wurtzite MnN by AM05 => net magnetic moment 0.60 μB per atom
Ba2AlTaO6 (Fm-3m, no. 225) by MACE-MPA-0+D3(BJ) (machine-learned potential) => lowest optical phonon at the zone centre (negative if imaginary) 137.0 cm⁻¹
WMo2S6 (P3m1, no. 156), +2% uniaxial strain along [11-20] by PBE+D3(BJ) => hole mass (harmonic mean over directions) 0.639 m_e, energy relative to the unstrained cell 4.391 meV/atom, uniaxial stress, positive in tension 4.117 GPa
AgInSe2 (R-3m, no. 166), +2.4% uniaxial strain along [1-100] by optB88-vdW => volume 23.7 Å³ per atom [measured: unstrained AgInSe2 (I-42d): volume = 27.00 Å³/atom (diffraction)]
LiAg3Cl4 (P-43m, no. 215) by r2SCAN => volume 25.0 Å³ per atom
ordered Ge0.25Si0.75 (R3m, no. 160), +3% biaxial strain in the (0001) plane by PET-MAD-S 1.6 (machine-learned potential) => volume 21.7 Å³ per atom
ordered TiGa0.5Al0.5 (P4/mmm, no. 123), +4.5% uniaxial strain along [110] by PBE => density of states within about 0.2 eV of the Fermi level 0.853 states/eV per atom, mean Fermi velocity 3.417 10⁵ m/s, energy relative to the unstrained cell 12.64 meV/atom, uniaxial stress, positive in tension 5.556 GPa
PtIn2 (Fm-3m, no. 225), at 4 GPa by SevenNet-0 (machine-learned potential) => volume 21.8 Å³ per atom [measured: PtIn2 (Fm-3m) at ambient pressure: volume = 21.37 Å³/atom (diffraction)]
SiC (P63/mmc) by RPBE => volume 8.6 Å³ per atom [measured: SiC (R3m): volume = 10.36 Å³/atom (diffraction)]
HfW2Ge3Si3 (I4mm) by r2SCAN => density of states within about 0.2 eV of the Fermi level 0.218 states/eV per atom
ZrTiV2Co4Si4 (Pm, no. 6), -2% biaxial strain in the (001) plane by PBEsol => density of states within about 0.4 eV of the Fermi level 0.801 states/eV per atom
CdInGaO4 (Imma, no. 74), -0.75% biaxial strain in the (100) plane by HSE06@PBE => calculated band gap 2.45 eV
VHfCN (P4/mmm), on the lattice of TiHfCN by RPBE (remark: doubtful) => largest spin moment on one atom 1.317 μB
Mn2CoNi (P2/m, no. 10), -2.4% biaxial strain in the (001) plane by PBEsol => lattice constant a 4.085 Å, lattice constant b 2.364 Å, lattice constant c 4.282 Å, density 9.635 g/cm³, mean distance to the nearest neighbour 2.360 Å, shortest distance from Co to its first shell of neighbours 2.360 Å
ZrTiH2 (Pm), +1.5% biaxial strain in the (001) plane, other dimensions held by PBEsol => density of states within about 0.4 eV of the Fermi level 0.659 states/eV per atom
Cu2CoAg (Pmmm, no. 47) by PBE => formation energy 0.22 eV per atom
TiSn2Se6 (R-3, no. 148), -1% biaxial strain in the (0001) plane by vdW-DF2 => calculated band gap 0.00 eV
Zr2TiMoS8 (P2/m) by LDA => density of states within about 0.4 eV of the Fermi level 0.410 states/eV per atom
B5P3As2 (R3m, no. 160) by PBEsol => calculated smallest direct gap 2.567 eV
ordered Hf0.5Ti0.5N (P-6m2, no. 187) by PBEsol (remark: doubtful: it includes the strain energy of another functional's geometry) => formation energy -1.84 eV per atom
InGaAsCl (P3m1, no. 156) by r2SCAN => density of states within about 0.2 eV of the Fermi level 0.230 states/eV per atom
AlB3N4 (Pmm2, no. 25), at 1 GPa by GFN1-xTB (tight binding) => volume 10.7 Å³ per atom
Y2GaInN4 (I-4m2), on the lattice of Y2ScInN4 by HSEsol => calculated band gap 1.79 eV
CdZnSeTe (R3m, no. 160), +2.4% biaxial strain in the (10-10) plane by MACE-MPA-0 (machine-learned potential) => volume 30.8 Å³ per atom